We ran r2SCAN meta-GGA on ordered Zn₀.₅Cd₀.₅GeAs₂ in P1 and found that its volume is 23.9 Å³/atom. We ran HISS on a Ca substitutional on K (12-fold site) in K₄Ru₂OCl₁₀ in I4/mmm (25% Ca doping) (remark: doubtful: the cells may be in different spin or electronic states, so their differences needn't come from the stated change) and found that its theoretical widest gap near the Fermi level is 2.708 eV and its theoretical gap between filled and empty levels is 2.708 eV. When a neutral N interstitial in HfNb2VN4 in P3m1 (32-atom cell, from the pure elements) is calculated with TM (remark: doubtful: it includes the strain energy of another functional's geometry), the defect formation energy is 4.25 eV. We ran r2SCAN meta-GGA on a (100) thin film of ordered In₀.₂₅Ga₀.₇₅ (approximately 8 Å in thickness, {110}-oriented in the parent tetragonal frame, tin in place of the outermost gallium) and found that its density of states within about 0.2 eV of the Fermi level is 0.438 states/eV per atom. When HgAlGaSe₂ in C2/m is calculated with HSE06 hybrid DFT, the theoretical band gap is 1.86 eV. When CaCoOS in Cmc2₁ is calculated with HSE06 hybrid DFT, the theoretical widest gap near the Fermi level is 3.243 eV, the theoretical gap between filled and empty levels is 3.243 eV and the largest spin moment on one atom is 2.443 μB. In experiments on CaCoOS (P63mc), the ordered moment is 2.72 μB (for Co, 8 K, neutron powder diffraction). We ran rev-vdW-DF2 on a neutral Si vacancy (site 3 of 4) in ordered W₀.₇₅Mo₀.₂₅Si₂ in P4/mmm (48-atom host supercell) and found that its density of states within about 0.4 eV of the Fermi level is 0.239 states/eV per atom. When Si substituting for C (next to 3 Ta and 3 Ti) in TiTa5Al2C4 in P-3m1 (25% Si) is calculated with N12, the density of states within about 0.4 eV of the Fermi level is 0.377 states/eV per atom. We ran DFT (PBEsol) on GdPt₂Ge₂ in P4/nmm and found that its volume is 18.3 Å³/atom. We ran MACE-MPA-0 (machine-learned potential) on a neutral Hf-on-Ti antisite in Cr2TiHf2N5 in R-3m (40-atom cell, from the pure elements) and found that its defect formation energy is -0.03 eV. We ran DFT (PBEsol) on the (112̄0) surface of KGdS₂ in R3̄m (d_slab = 6.1 Å) and found that its mean distance to the nearest neighbour is 2.769 Å, its distance between the film's outermost nuclei is 4.373 Å and its shortest distance between two atoms is 2.600 Å. When a Be substitutional on Si in wurtzite-stannite Cu₂HgSiS₄ (sublattice concentration 1/4) is calculated with r2SCAN meta-GGA, the lattice constant a is 7.567 Å, the lattice constant b is 6.429 Å, the lattice constant c is 6.264 Å, the mean distance from the doped site to its 4 nearest neighbours is 2.104 Å and the change in volume per atom is -0.869 %. When a neutral Cu-on-Mo antisite (next to 12 Al) in Mo2CuAl9 in P312 (36-atom cell) is calculated with EV93, the density of states within about 0.4 eV of the Fermi level is 0.409 states/eV per atom. We ran r2SCAN meta-GGA on Cs₄RuO₄ in I4/m (remark: not the ground state) and found that its lattice constant a is 8.631 Å and its lattice constant c is 5.945 Å. When a Na substitutional on Ti in baddeleyite-type TiO₂ (sublattice concentration 1/8) is calculated with HSE06 hybrid DFT, the theoretical gap between filled and empty levels is 1.607 eV, the net spin moment of the cell is 3 μB and the largest spin moment on one atom is 0.728 μB. We ran r2SCAN meta-GGA on a La substitutional on Y (site 1 of 2) in Y₃MoC₃ in Cmcm (8.33% La doping) and found that its lattice constant a is 8.880 Å, its lattice constant b is 10.57 Å, its lattice constant c is 5.197 Å, its mean distance from the doped site to its 5 nearest neighbours is 2.667 Å and its change in volume per atom is 1.412 %. We ran r2SCAN meta-GGA on the (100) surface of Ti₇Rh in Immm (d_slab = 7.7 Å) and found that its work function is 3.45 eV. We ran GAM on a B substitutional on N (site 3 of 3) in Ti₆CN₅ in P3̄m1 (sublattice concentration 1/20) and found that its density of states within about 0.4 eV of the Fermi level is 0.394 states/eV per atom. We ran rSCAN on a Sc substitutional on Y in thortveitite-type Y₂Si₂O₇ (sublattice concentration 1/6) (remark: doubtful: it includes the strain energy of another functional's geometry) and found that its substitution energy is 0.44 eV. We ran optPBE-vdW on a neutral Al vacancy in HfPd₆Al in P4/mmm (32-atom cell, chemical potentials of the pure elements) (remark: doubtful: it includes the strain energy of another functional's geometry) and found that its defect formation energy is 3.48 eV. When a Rb substitutional on K in K₂HfTaO₆ in Fm3̄m (sublattice concentration 1/8) is calculated with DFT-LDA, the density of states within about 0.4 eV of the Fermi level is 0.484 states/eV per atom. When a neutral Ge vacancy (site 4 of 4) in Sn₅Ge₇ in P2 (24-atom host supercell) is calculated with DFT (PBEsol), the density of states within about 0.4 eV of the Fermi level is 0.296 states/eV per atom. We ran HSE06 hybrid DFT on the (100) surface of CaAlSiN₃ in P2₁ (d_slab = 4.9 Å) and found that its surface energy is 1.50 J/m2. We ran r2SCAN meta-GGA on the (110) surface of Zr₄Zn₃Al in P4/mmm (d_slab = 8.6 Å) and found that its theoretical band gap is 0.00 eV.